Calculated properties

Formula & Symmetry & System & Theory & Result & experiment \\
\hline
CsCl-type LuIr & - & - & BEEF-vdW & net moment 0.00 μB per atom & - \\
orthorhombic BiMg$_{2}$VO$_{6}$ (bismuth magnesium vanadium oxide) & Pnma & - & RPBE & volume 14.3 Å³ per atom & - \\
orthorhombic Ba$_{3}$Tb$_{2}$P$_{4}$S$_{16}$ & Pbcn & - & r²SCAN & lattice constant a 19.290 Å; lattice constant b 10.357 Å & a = 19.113, b = 10.261, c = 12.616 Å (293 K, diffraction, on the paper's own axes) \\
weissbergite (thallium antimony sulfide) & - & - & r2SCAN0 & calculated least direct gap 2.99 eV & smallest direct gap 1.69 eV (300 K, reflectivity) \\
rock-salt EuSe & Fm-3m & - & HSEsol & energy of formation -2.28 eV per atom & formation enthalpy -450.4 kJ/mol (298 K) \\
monoclinic gallium telluride & - & - & PBE+D3 & lattice constant a 17.157 Å; lattice constant b 4.102 Å; lattice constant c 10.368 Å; cell angle β 102.96 degrees & a = 17.404, b = 4.077, c = 10.456 Å (on the paper's own axes) \\
cubic YIG & Ia$\bar{3}$d & - & BLYP & longitudinal speed of sound 6.70 km/s; transverse speed of sound 3.60 km/s; Debye temperature 517 K & longitudinal speed of sound 7.29 km/s (garnet, 293 K), transverse speed of sound 3.886 km/s (garnet, cubic, 293 K, Hill average of single-crystal constants, ultrasonic pulse), Debye temperature 560 K (from elastic constants) \\
alpha-pentatantalum trisilicide & - & - & HSE06+D3 & volume 15.2 Å³ per atom & volume 15.44 Å³/atom (diffraction) \\
GdB6 & Pm-3m & - & r2SCANh & calculated band gap 0.00 eV & - \\
trigonal iron(II) bromide & P$\bar{3}$m1 & on the r2SCAN+U+rVV10 structure & r2SCAN+U+rVV10 with independent particles and r2SCAN+U+rVV10's gap & electronic permittivity 4.30 & - \\
K2Mo2O7 & P-1 & - & r2SCAN+rVV10 & volume 15.4 Å³ per atom & volume 15.79 Å³/atom (diffraction) \\
hexagonal tantalum disilicide & - & - & r2SCAN+rVV10 & volume 14.3 Å³ per atom & volume 14.47 Å³/atom (diffraction) \\
orthorhombic CsLu$_{7}$S$_{11}$ (cesium lutetium sulfide) & Cmce & on the r2SCAN+rVV10 structure & r2SCANh & calculated band gap 2.80 eV & - \\
trigonal barium nickel tantalate & P$\bar{3}$m1 & - & PBE & volume 13.8 Å³ per atom & volume 13.53 Å³/atom (diffraction) \\
KAg2SbS3 & P-1 & - & HSE06 & energy of formation -0.52 eV per atom & - \\
cubic zinc telluride & F$\bar{4}$3m & - & HSE06 & electronic permittivity 7.35 & electronic permittivity 7.28 (300 K) \\